Task: estimate the HSE06 result for orthorhombic Ba₂SrO₃ [Immm, orthorhombic].
Answer: calculated direct band gap 3.51 eV and calculated energy gap including spin-orbit interaction 3.48 eV

Task: estimate the HSE06, on the structure from r²SCAN, of the electrons alone, at long wavelengths result for MgZn3O4 [Cm].
Answer: n_HSE06 1.863 and birefringence Δn calculated with HSE06 0.016

Q: What does r2SCAN give for spinel LiTi₂O₄ (metal: Li)?
A: The reductive stability limit versus lithium metal is 1.26 V, the theoretical Li capacity of the first reduction plateau is 161 mAh/g, the oxidation potential vs. Li metal is 1.75 V and the Q_ox (first step, Li extraction) is 161 mAh/g.

Task: estimate the r²SCAN with the gap of HSE06, with independent particles result for double perovskite La₂NiOsO₆.
Answer: 193 nm k value of the film 0.74, film n at 193 nm 2.40 and thickness needed to block 193 nm light to OD 3 139 nm

Task: estimate the r²SCAN+rVV10 result for trigonal Mg₂Ga₂Se₅ [P-3m1, trigonal].
Answer: volume per atom 23.2 Å³/atom

Q: What does r²SCAN+rVV10 give for cubic Ba₂Sb [Fm-3m, cubic]?
A: The formation energy from the elements is -1.07 eV per atom.

Task: estimate the r2SCAN result for monoclinic K₂ZrTe₃ [P2₁/c, monoclinic].
Answer: B_0 17 GPa

Q: What does Eliashberg theory (on r²SCAN's linear response, with PBEsol's spin-orbit correction) give for tetragonal Y₅Sb₄S [I4/m, tetragonal]?
A: The Sommerfeld coefficient γ (r2SCAN, SOC-corrected where applicable) is 6.16 mJ/(mol K²), the r2SCAN superconducting critical temperature from the anisotropic Eliashberg equations with any spin–orbit coupling (SOC) correction applied is 0.0 K, the EPC constant λ is 0.20, the superconducting critical temperature T_c from the isotropic Eliashberg equations is 0.0 K, the r2SCAN λ⟨ω²⟩ with spin-orbit correction where applied is 56 meV² and the logarithmic moment ω_log of the Eliashberg spectral function at the r2SCAN level, after any spin-orbit correction is 14.2 meV.

Q: What does HSE06 give for SrMg2UN4 [I-42m]?
A: The calculated band gap E_g is 1.58 eV.

Q: What does r2SCAN give for rhombohedral Y₈C₃N [R-3m, rhombohedral]?
A: The B_0 is 68 GPa.

Q: What does r²SCAN+rVV10 give for a (001)-oriented surface of tetragonal BaPb₂Bi₂ [I4/mmm, tetragonal]?
A: The surface energy is 0.38 J m-2.

Task: estimate the Boltzmann equation in the hybrid HSE06 result for ferroelectric LiTaO3 [R3c] (temperature: 300).
Answer: average lattice thermal conductivity at 300 K from the Boltzmann transport equation (HSE06) 5.97 W/(m·K), phonon thermal conductivity κ_ph in the direction where it is lowest, from the Boltzmann equation with HSE06 at 300 K 5.31 W/(m·K), lattice thermal conductivity anisotropy ratio κ_max/κ_min at 300 K (BTE, HSE06) 1.37, phonon ⟨Γ/ω⟩ at 300 K (HSE06, BTE) 3.09 % and coherence fraction κ_C/κ_L at 300 K (HSE06, BTE) 7.24 %
Experimentally, LiTaO3 (R3c) has a thermal conductivity of 4.4 W/(m K) (trigonal).

Task: estimate the r2SCAN result for ScZrGe4 [Amm2].
Answer: crystallographic density D_x 6.45 g/cm³, decomposition energy (negative if stable) -1 meV/atom, cohesive energy E_c 4.82 eV per atom and DOS at E_F 0.27 per eV per atom

Q: What does r²SCAN+rVV10 give for monoclinic In₃Te₂S₂ [C2/m, monoclinic]?
A: The intraband plasma frequency for a-axis polarisation is 2.62 eV, the plasma frequency for light polarized along b is 3.53 eV, the ħω_p,c is 3.89 eV and the largest plasma energy ħω_p along any direction is 3.89 eV.

Task: estimate the r2SCAN result for Sc3Se4 [Cmmm].
Answer: volume per atom 22.8 Å³/atom

Q: What does r2SCAN give for cubic Ca₃ZnS₄ [P-43m, cubic]?
A: The lattice thermal conductivity along the most conductive direction at 300 K (BTE, r2SCAN) is 5.53 W/(m·K) and the increase in κ_L from natural abundance to isotopically pure at 300 K in r2SCAN is 1.2 %.

Q: What does r2SCAN give for cubic Sc₄Ru₇Ge₆ [Im-3m, cubic]?
A: The hyperbolic bandwidth is 0.00 eV, the chroma in the L*a*b* color space is 1, the CIELAB lightness is 77, the red–green coordinate a* is 0.00, the b* component in CIE L*a*b* color space is 1 and the smallest principal value of ħω_p is 2.26 eV.

Q: What does r2SCAN give for tetragonal YRhGa₃Ge [I4/mmm, tetragonal]?
A: The B_0 is 91 GPa.

Q: What does r2SCAN give for Ca3GaN3 [P63/m]?
A: The crystallographic density D_x is 3.44 g/cm³, the decomposition energy (negative if stable) is -8 meV/atom and the cohesive energy E_c is 4.32 eV per atom.

Task: estimate the Boltzmann equation in the hybrid HSE06, with Ho's mass set to 88.9 result for HoY7O12 [I212121] (temperature: 300, mass of: Ho, mass: 88.9).
Answer: coherence fraction κ_C/κ_L at 300 K (HSE06 phonon BTE, one element's mass changed) 7.88 %, relative contribution of four-phonon processes to the scattering of heat-carrying modes at 300 K, from the HSE06 Boltzmann transport equation with the atomic mass of one element modified 2.1 %, median mean free path for heat conduction at 300 K from the phonon Boltzmann equation with HSE06 and a modified mass for one element 117.6 nm, κ_L along a at 300 K (HSE06 BTE, one element's mass changed) 12.30 W/(m·K), κ_L along b at 300 K (BTE, HSE06, one element's mass modified) 12.21 W/(m·K) and HSE06 phonon thermal conductivity in the c direction at 300 K from the Boltzmann transport equation with the mass of one atomic species changed 12.20 W/(m·K)

Q: What does r2SCAN give for tetragonal VFeCo₄Ga₂ [I4₁/amd, tetragonal]?
A: The highest magnetic moment on any atom is 3.02 μB, the saturation magnetic polarisation J_s is 0.88 T, the abs(P(E_F)) is 100 % and the energy by which FM order is favored over the best competing order is 97 meV per magnetic atom.

Task: estimate the HSE06 result for trigonal Li₂Ti₄O₉ [P-3c1, trigonal].
Answer: electronic contribution to the dielectric constant 4.82, minimum optical phonon frequency at q = 0 90 cm^-1 and wavenumber of the highest vibrational mode at the Brillouin zone center with TO–LO splitting 874 cm^-1

Task: estimate the r²SCAN+rVV10 result for cubic Ag₃NbTe₄ [P-43m, cubic].
Answer: crystallographic density D_x 6.05 g/cm³, decomposition energy (negative if stable) 9 meV/atom and cohesive energy E_c 3.54 eV per atom

Task: estimate the r²SCAN+rVV10 result for RbAs [P212121].
Answer: lattice thermal conductivity along the most conductive direction at 300 K (BTE, r2SCAN) 0.83 W/(m·K)

Q: What does r²SCAN+U give for orthorhombic Cu₂VO₅ [Pnnm, orthorhombic]?
A: The formation energy from the elements is -1.34 eV per atom.

Q: What does r²SCANh, of the electrons alone, at long wavelengths give for monoclinic GaAl₂As₃ [Cc, monoclinic]?
A: The birefringence Δn is 0.003 and the RI is 2.953.

Q: What does r²SCAN+rVV10 give for rhombohedral CdZnSeS [R3m, rhombohedral]?
A: The formation energy from the elements is -0.81 eV per atom.

Task: estimate the r2SCAN result for tetragonal TbMnSi [P4/nmm, tetragonal] (wavelength: 633, thickness: 10).
Answer: smallest principal value of ħω_p 1.10 eV, plasma frequency anisotropy ω_p,mid/ω_p,max along the principal axes 0.82, reflectivity at 633 nm 50 %, −ε_1/ε_2 at 633 nm 0.00, CIELAB lightness 75 and red–green coordinate a* 1

Task: estimate the r²SCAN+rVV10, harmonic result for Sr3Ge2O7 [P21/c].
Answer: r2SCAN wavenumber of the lowest Γ-point optical phonon (negative when imaginary) 57 cm^-1, frequency of the top phonon branch at Γ at the r2SCAN level, ignoring LO-TO splitting 823 cm^-1, ω_min at cell-doubling q-points (r2SCAN, negative if imaginary) 44 cm^-1, most negative vibrational frequency with the r2SCAN meta-GGA (0 if all frequencies are real) 0 cm^-1, highest phonon frequency calculated with r2SCAN 830 cm^-1 and r2SCAN phonon frequency averaged over all modes 333 cm^-1

Q: What does r²SCAN, for the best-conducting or the mean polarisation give for Heusler Ni₂HfAl [Fm-3m, cubic] (remark: above a zero of ε1 at 1.76 eV that is too damped to count)?
A: The lowest plasmon energy (best-conducting or mean polarization) is 16.45 eV.

Q: What does Boltzmann equation in r²SCAN+rVV10 give for rhombohedral Ge₂TeSe [R3m, rhombohedral] (temperature: 300)?
A: The r2SCAN BTE lattice thermal conductivity at 300 K, averaged over x, y and z is 2.37 W/(m·K), the lowest principal lattice thermal conductivity at 300 K from the phonon Boltzmann equation with r2SCAN force constants is 1.37 W/(m·K), the ratio of maximum to minimum directional lattice thermal conductivity at 300 K from the Boltzmann transport equation with the r2SCAN functional is 2.09, the average phonon broadening relative to mode frequency at 300 K from the BTE with the r2SCAN functional is 2.60 % and the fractional contribution of intermode tunnelling to κ_ph at T = 300 K from the phonon Boltzmann equation in r2SCAN is 7.00 %.
Measurements on Ge2TeSe (alloy, R3m) find a thermal conductivity of 1 W/(m K) (300 K, less the electrons' part).

Task: estimate the r2SCAN result for cubic YCu₄Hg [F-43m, cubic].
Answer: crystallographic density D_x 9.88 g/cm³, decomposition energy (negative if stable) -25 meV/atom, cohesive energy E_c 3.61 eV per atom and DOS at E_F 0.44 per eV per atom